First-principles data

compound & symmetry & system & functional & remark & result & experimental value \\
\hline
hexagonal C₂NNb₃ & P6₃22 & - & PBEsol & - & electronic DOS in a window of about ±0.4 eV centered on the Fermi energy 0.439 states/eV per atom; enthalpy of mixing ΔH_mix from the P63/mmc end members NbN and NbC -8.927 meV per atom & - \\
tetragonal Ba₂Cu₃O₆Y & P4/mmm & (101) slab, 7.4-Å-thick slab & r2SCAN & - & electronic DOS in a window of about ±0.2 eV centered on the Fermi energy 0.515 states/eV per atom & - \\
2H-S₂W & P6₃/mmc & 2D slab, 4-layer & rev-vdW-DF2 & - & electron affinity (EA) 4.3 eV & S2W (R3m): electron affinity = 3.62 eV (film, 1 layer, inverse photoemission with UPS) \\
zinc blende CdSe & - & V_Se⁰, Se-rich limit, 32-atom supercell & PBE & doubtful & ΔEf 2.7 eV & - \\
rhombohedral KS₂Y & R-3m & (11-20) slab, 6.1-Å-thick slab & PBE & - & surface energy σ 0.7 J/m^2 & - \\
GeSiN2O & P21 & B substituting for Si, 16.7% B & PBE & - & calculated largest eigenvalue gap in the neighborhood of the Fermi level 3.517 eV; calculated energy gap between occupied and unoccupied states 0.083 eV & - \\
CdMnO2 & R-3m & - & LDA & not the ground state & max. atomic spin moment ms 4.662 μ_B & - \\
trigonal CHfN₂Ti₂ & P3m1 & P_N (next to 3 Hf and 3 Ti), 12.5% P-doped & r2SCAN & - & electronic DOS in a window of about ±0.4 eV centered on the Fermi energy 0.329 states/eV per atom & - \\
orthorhombic Al₂AsGaLa₂ & Imm2 & - & r2SCAN & doubtful: it includes the strain energy of another functional's geometry & formation enthalpy -0.8 eV atom⁻¹ & - \\
φ-AgIn₂ & - & (101) slab, 6.6-Å-thick slab & PBE & - & average nearest-neighbor distance ⟨dNN⟩ 2.891 Å; vertical distance between the film's topmost and bottommost nuclei 5.239 Å; minimum nearest-neighbour distance 2.849 Å & - \\
ordered GeTe₀.₂₅Se₀.₇₅ & - & 2D slab & PBE & - & average nearest-neighbor distance ⟨dNN⟩ 2.576 Å; distance between the outermost atomic planes 2.866 Å; lattice constant a 8.093 Å; lattice constant b 8.631 Å; mean bond length at the Se site for 3-fold coordination 2.622 Å; mean bond length at the Te site for 3-fold coordination 2.820 Å & - \\
rhombohedral C₄HfTa₃ & R-3m & B_C (next to 2 Hf and 4 Ta), 1-in-16 doping, with +3% equibiaxial strain parallel to (111) & PET-OMat-S (machine-learned potential) & - & ΔE_sub 0.1 eV & - \\
HfZrS4 & P2/m & Bi substituting for Hf, 1 in 4 & r²SCAN+rVV10 & doubtful: it includes the strain energy of another functional's geometry & ΔE_sub 5.6 eV & - \\
trigonal Al₂As₃Ga₄P₃ & P3m1 & P_As⁰ (site 3 of 3), 36-atom supercell, elemental reference states & r2SCAN & - & ΔEf -0.2 eV & - \\
AlCNb₂ MAX phase & P6₃/mmc & - & PBE & - & electronic DOS in a window of about ±0.4 eV centered on the Fermi energy 0.368 states/eV per atom & - \\
monoclinic Ga₄SSeTe₂ & Cm & - & r²SCAN+D3(BJ) & - & direction-averaged hole mass mh (harmonic mean) 0.331 m_e; GH 16.52 GPa; isotropic Young's modulus in the Voigt–Reuss–Hill (VRH) scheme 41.39 GPa; enthalpy of mixing ΔH_mix from the Cm end members Ga₄Se₃S and Ga₄Te₃S 1.733 meV per atom; νH 0.253 & - \\
trigonal AgAl & P-3m1 & (10-10) slab, 5.1-Å-thick slab & r2SCAN & doubtful: it includes the strain energy of another functional's geometry & surface energy σ 0.8 J/m^2 & - \\
AsCNb₂ MAX phase & P6₃/mmc & - & r2SCAN & - & electronic DOS in a window of about ±0.4 eV centered on the Fermi energy 0.330 states/eV per atom & - \\
rhombohedral MoRe₃S₄Te₄ & R3m & Al_Mo, 1 out of 4 & r²SCAN+D3(BJ) & - & electronic DOS in a window of about ±0.4 eV centered on the Fermi energy 0.320 states/eV per atom & - \\
rhombohedral BiLiO₃ & R-3c & (11-20) slab, 8.2-Å-thick slab & PBE & - & electron affinity (EA) 7.0 eV & - \\
orthorhombic GePdPtSi & Pmc2₁ & (010) slab, 6.1-Å-thick slab & r²SCAN+SOC & - & electronic DOS in a window of about ±0.2 eV centered on the Fermi energy 0.418 states/eV per atom & - \\
orthorhombic ordered AlAs₀.₅P₀.₅ & Pmc2₁ & - & PBEsol & - & formation enthalpy -0.5 eV atom⁻¹ & - \\
trigonal Al₃As₂GaSb₂ & P3m1 & - & r2SCAN & - & calculated bandgap 0.4 eV & - \\
triclinic B₃C₆N₂P & P1 & - & WC & doubtful: it includes the strain energy of another functional's geometry & enthalpy of mixing ΔH_mix from the Pmm2 end members BC₂N and BC₂P 110.0 meV per atom & - \\